Sc$_{3}$Co$_{2}$Ga (P4/mmm, no. 123), spin-unpolarized by DFT-PBEsol → lattice parameter along the a axis 3.120 Å, lattice parameter c 9.717 Å, ρ$_{calc}$ 5.661 g/cm3, average nearest-neighbor distance ⟨d$_{NN}$⟩ 2.695 Å
W (Fd$\bar{3}$m, no. 227) by EAM (force field) → mean atomic volume 17 Å³ per atom; vs lab value: W (Im-3m): volume = 15.85 Å³/atom (diffraction)
AlInS2 (R3m) by PET-OMAD-S (machine-learned potential) → c$_{44}$ 24.61 GPa, VRH Poisson's ratio 0.275, longitudinal acoustic velocity (polycrystalline average) 4.884 km/s, speed of sound (shear waves, polycrystal) 2.722 km/s, θ$_{D}$ from the mean sound velocity 334.8 K
Fe4PtPd2Ni3 (P4mm) by DFT (r2SCAN) → B$_{0}$ 194 GPa
La2Zr2O7 (C2/m), +3% biaxial strain in the (001) plane by DFT-PBEsol (remark: doubtful) → hole conductivity effective mass (directional harmonic mean) 1.791 m0
Ti4Mn3Rh (P4/mmm), -1.5% uniaxial strain along [110] by DFT (r2SCAN) → strain-induced change in total energy 1.989 meV atom⁻¹, uniaxial stress (tension positive) -2.922 GPa
Ti$_{2}$Ni$_{5}$ (R$\bar{3}$m, no. 166) by MACE-MPA-0 (machine-learned potential) → isotropic shear modulus μ (Hill approximation) 42.32 GPa, VRH-averaged elastic modulus E 117.0 GPa, c$_{11}$ 246.9 GPa, c$_{12}$ 111.3 GPa, c$_{13}$ 110.6 GPa, c$_{33}$ 351.7 GPa
Mn$_{3}$Si (Fm$\bar{3}$m, no. 225), -0.5% uniaxial strain parallel to [111] by DFT (LDA) → density of states N(E) averaged over approximately E$_{F}$ ± 0.2 eV 1.218 states/eV per atom, Fermi velocity averaged over the Fermi surface 1.726 10⁵ m/s, electron spin polarization in an energy window around E$_{F}$ 45.74 %, highest spin moment of any atom 1.604 μ_B, strain-induced change in total energy 0.308 meV atom⁻¹, uniaxial stress (tension positive) -1.848 GPa; vs lab value: unstrained Mn3Si (D0_3, Fm-3m): ordered moment = 1.72 μB (for Mn, 4.2 K, C site)
ZnAsP (R3m, no. 160) by DFT-PBEsol → density of states N(E) averaged over approximately E$_{F}$ ± 0.2 eV 0.309 states/eV per atom, Fermi velocity averaged over the Fermi surface 9.962 10⁵ m/s
Zr2PtPd3Si4 (P-4m2) by AM05 → density of states N(E) averaged over approximately E$_{F}$ ± 0.2 eV 0.471 states/eV per atom
ScGa$_{3}$Al$_{3}$N$_{7}$ (Cm, no. 8), uniaxial [010] strain of -4.5%, laterally clamped by DFT (r2SCAN) → average nearest-neighbor distance ⟨d$_{NN}$⟩ 1.889 Å, distance from scandium to the closest atom in its first coordination shell 2.017 Å, d$_{max}$ from Sc to its first coordination shell 2.085 Å
TaNbMo2 (Pmmm) by DFT-PBEsol → speed of sound (shear waves, polycrystal) 2.612 km/s, θ$_{D}$ from the mean sound velocity 344.6 K